crystal  symmetry  case  theory  remark  result  measured
TiSn$_2$TaO$_6$  Fm-3m, No. 225  -  DFT (PBEsol)  -  D(E) averaged from about 0.2 eV below to about 0.2 eV above E$_F$ 0.345 states/eV per atom  -
Sr$_2$ZrO$_2$Se$_2$  I4/mmm, No. 139  -  SevenNet-0 (machine-learned potential)  -  elastic stiffness c44 15.40 GPa; Voigt-Reuss-Hill Poisson ratio ν$_{VRH}$ 0.288; polycrystalline longitudinal elastic wave velocity v$_l$ 4.603 km/s; transverse elastic wave velocity in the polycrystal 2.511 km/s; Debye temperature (elastic) 302.7 K  -
Hf$_3$GeO  Cmcm, No. 63  -1.2% uniaxial strain along [100]  DFT (r2SCAN)  -  R at 589 nm 49.21 %; n(589 nm) 3.136; 589 nm extinction coefficient 2.755; n(193 nm) 1.867; 193 nm extinction coefficient 1.839  -
VPd$_2$  Immm, No. 71  +2% biaxial strain in the (010) plane  MEAM (force field)  -  strain energy per atom 5.166 meV per atom; mean in-plane normal stress in the tension-positive convention 2.723 GPa  -
Cu₂ZnTiS₂Se₂  Fmm2, No. 42  -  BEEF-vdW  -  bulk modulus K 63 GPa  -
Pb$_6$STe$_5$  C2/m, No. 12  -2% biaxial strain in the (010) plane  DFT (PBEsol)  -  strain energy per atom 7.759 meV per atom; mean in-plane normal stress in the tension-positive convention -1.951 GPa  -
NiCo2HfO6  R3  +0.8% biaxial strain in the (0001) plane  HISS  -  calculated bandgap energy 3.6 eV  -
BiCN$_2$F  Cmcm, No. 63  -  DFT (PBEsol)  -  mass density 7.058 g/cc; mean nearest-neighbour (NN) spacing 1.683 Å; lattice parameter a 3.686 Å; b-axis lattice constant 9.302 Å; cell length c 7.355 Å; avg. NN distance at the Bi site (9 neighbors) 2.574 Å  -
Mn$_6$Co$_7$  R-3m, No. 166  -  DFT (PBEsol)  doubtful: the run may have ended in a false, metastable or unconverged electronic or spin state  enthalpy of formation 0.1 eV per atom  -
MnPtPdSn  F-43m  at 4 GPa  DFT (r2SCAN)  -  D(E) averaged from about 0.2 eV below to about 0.2 eV above E$_F$ 0.368 states/eV per atom; average Fermi velocity 8.329 10⁵ m/s; electron spin polarization in an energy window around E$_F$ -9.52 %; largest local spin magnetic moment μ$_{spin}$ 4.067 μB  -
CrAl$_2$  P6/mmm, No. 191  -  DFT (LDA)  -  D(E) averaged from about 0.2 eV below to about 0.2 eV above E$_F$ 0.713 states/eV per atom  -
Ta$_4$Ru$_2$NiAl$_9$  P4mm, No. 99  -  optB86b-vdW  doubtful: it includes the strain energy of another functional's geometry  enthalpy of formation -0.2 eV per atom  -
Hf$_5$Cd$_4$Al  P4/mmm, No. 123  +1.5% biaxial strain in the (001) plane  DFT (PBEsol)  doubtful  strain energy per atom 3.089 meV per atom  -
La$_3$Zn$_4$Sn$_2$  C2/m, No. 12  -  PET-OMat-S (machine-learned potential)  -  lowest optical phonon frequency at Γ (imaginary shown as negative) 19.45 1/cm  -
Fe$_3$Ni$_7$  C2/m, No. 12  -  hybrid DFT (HSE06)  -  D(E) averaged from about 0.2 eV below to about 0.2 eV above E$_F$ 0.190 states/eV per atom; electron spin polarization in an energy window around E$_F$ 6.79 %; largest local spin magnetic moment μ$_{spin}$ 3.483 μB  -
naphthalene (C$_{10}$H$_8$)  -  at 0.5 GPa  HSE06+D3  -  calculated minimum vertical band gap 4.049 eV  C10H8 (P21/c) at ambient pressure: band gap = 5.0 eV (lower end of the quoted range of measured gaps)
CsScS$_2$  R-3m, No. 166  -  hybrid DFT (HSE06)  -  calculated bandgap energy 2.6 eV  -
ordered Si$_{0.375}$Ge$_{0.625}$O$_2$  P1, No. 1  -  TPSS  -  average electron effective mass 0.45 m0  -
Rb$_3$TaS$_4$  I-43m, No. 217  -  AM05  -  hole effective mass (harmonic mean over directions) 1.628 m0  -
Ca$_3$La$_6$BC$_2$Pb$_3$  C2/m, No. 12  -  MACE-MPA-0 (machine-learned potential)  without LO-TO splitting  ω$_{max}$(Γ) 368 1/cm  -
Ni$_2$Cu  P-3m1, No. 164  +1.5% biaxial strain in the (0001) plane  revTPSS  -  D(E) averaged from about 0.2 eV below to about 0.2 eV above E$_F$ 1.267 states/eV per atom; average Fermi velocity 2.616 10⁵ m/s; electron spin polarization in an energy window around E$_F$ -69.93 %; largest local spin magnetic moment μ$_{spin}$ 0.503 μB; strain energy per atom 5.470 meV per atom; mean in-plane normal stress in the tension-positive convention 6.184 GPa  -
Ga$_2$SiGeO$_6$  P31m, No. 157  at 3 GPa  DFT (r2SCAN)  -  average electron effective mass 0.34 m0  -
FePd$_2$Ni$_6$  C2/m, No. 12  -  EAM (force field)  -  lowest optical phonon frequency at Γ (imaginary shown as negative) 121.4 1/cm  -
ordered Hf$_{0.5}$Ti$_{1.5}$N  P4mm, No. 99  -  DFT (r2SCAN)  -  calculated bandgap energy 0.0 eV  -